Calculated properties

| compound | symmetry | theory | remark | formation energy from the elements [eV/atom] | experiment |
|---|---|---|---|---|---|
| TaNiCo4 | F-43m | MACE-MPA-0 (machine-learned potential) | - | -0.1 | - |
| V2AlC | R3m | DFT (r2SCAN) | - | -0.6 | V2AlC (P63/mmc): formation enthalpy -188 kJ/mol (give or take 0.037, at 298 K, from a reaction's equilibrium temperature) |
| Ca2Pd3Au | R-3m | DFT (LDA) | - | -0.8 | - |
| CaPtTe | I41md | PET-OMat-S (machine-learned potential) | - | -1.0 | - |
| V2Pt | Fmmm | DFT (PBEsol) | - | -0.3 | - |
| GaAl3P3Sb | Pmm2 | hybrid DFT (HSE06) | doubtful: it includes the strain energy of another functional's geometry | -0.5 | - |
| SrTaPt | P4/nmm | hybrid DFT (HSE06) | - | -0.4 | - |
| ZrHfN2 | P-6m2 | DFT (LDA) | - | -2.2 | - |
| LaTaO4 | P4/nbm | hybrid DFT (HSE06) | - | -3.3 | - |
| CsN3 | P4/mmm | DFT (PBEsol) | - | -0.2 | CsN3 (I4/mcm): formation enthalpy -4.7 kcal/mol (298 K) |
| Na3Li5Te4 | P-43m | DFT (PBEsol) | - | -0.9 | - |
| SrHfCuAs2 | I-4m2 | vdW-DF2 | - | -0.7 | - |